At the GGA-PBEsol level, CsLaTe₂ [R3m] shows a ΔE_f of -1.45 eV atom⁻¹.

At the BLYP level, PdAuNiSn₂ [P3m1] shows a ΔE_f of -0.15 eV atom⁻¹.

At the r2SCAN+D3(BJ)-ATM level, Mg₂ScWS₅O [P1] shows a ΔE_f of -1.55 eV atom⁻¹.

At the GGA-PBEsol level, Mg₂HgZn₂S₅ [R3m] shows a ΔE_f of -0.92 eV atom⁻¹.

At the MACE-MPA-0+D3(BJ) (machine-learned potential) level, spinel cadmium indium oxide [Fd3̄m] shows a ΔE_f of -1.67 eV atom⁻¹.

At the MACE-MPA-0 (machine-learned potential) level, LaGaSi [Pmmm] shows a ΔE_f of -0.72 eV atom⁻¹.

According to PET-OMat-S (machine-learned potential), La₂PtPdP₂ [P6̄m2] has a ΔE_f of -1.36 eV atom⁻¹.

At the HSE06 level, fluorite-type magnesium dihydride (remark: doubtful: it includes the strain energy of another functional's geometry) shows a ΔE_f of -0.10 eV atom⁻¹. As measured, MgH2 (rutile type, P42/mnm) has a formation enthalpy of -74.5 kJ/mol (298 K).

According to HSE06, PbMg₃Zn₂Se₆ [Cm] has a ΔE_f of -1.02 eV atom⁻¹.

According to HSE06, BaGe₂O₃ [Imma] has a ΔE_f of -1.84 eV atom⁻¹.

At the LDA level, LuSc2Ga2N5 [R-3m] (remark: doubtful: it includes the strain energy of another functional's geometry) shows a ΔE_f of -1.41 eV atom⁻¹.

At the WC level, PMCA copper zinc tin selenide shows a ΔE_f of -0.29 eV atom⁻¹. In the lab, Cu2ZnSnSe4 (I-4) shows a formation enthalpy of -392 kJ/mol (calorimetry of direct synthesis from the elements).

According to r²SCAN, Cu₂InN [R3̄m] has a ΔE_f of 0.51 eV atom⁻¹.

According to r2SCAN+rVV10, Rh₂NiGe [P4/mmm] has a ΔE_f of -0.27 eV atom⁻¹.

According to r2SCAN+D3(BJ)-ATM, MgAg2TiS4 [I-4] has a ΔE_f of -1.05 eV atom⁻¹.

According to HSE06, TiTa₂W₃ [Cmm2] has a ΔE_f of 0.02 eV atom⁻¹.

At the r²SCAN level, molybdic anhydride [P4̄2₁m] shows a ΔE_f of -2.06 eV atom⁻¹. Experimentally, MoO3 (MoO3 type, Pnma) has a formation enthalpy of -745.6 kJ/mol (298 K).

At the PET-OMat-S (machine-learned potential) level, Pb₂MgS₃ [P3̄m1] shows a ΔE_f of -0.79 eV atom⁻¹.

According to HSE06, TiAu2 [P4/nmm] (remark: doubtful: it includes the strain energy of another functional's geometry) has a ΔE_f of -0.28 eV atom⁻¹.

At the r²SCAN level, Ga₃Al₂AsN₂P₂ [Cm] shows a ΔE_f of -0.56 eV atom⁻¹.

At the HSE06 level, CsZnSb [P63/mmc] (remark: doubtful: it includes the strain energy of another functional's geometry) shows a ΔE_f of -0.47 eV atom⁻¹.

According to GGA-PBEsol, Ga2S2Se [I41md] has a ΔE_f of -0.65 eV atom⁻¹.

According to GGA-PBEsol, ordered TiS₁.₇₅Te₀.₂₅ [R3m] has a ΔE_f of -1.27 eV atom⁻¹.

At the PET-OMat-S (machine-learned potential) level, Ba₂Mg₃CdGe₄ [C222] shows a ΔE_f of -0.45 eV atom⁻¹.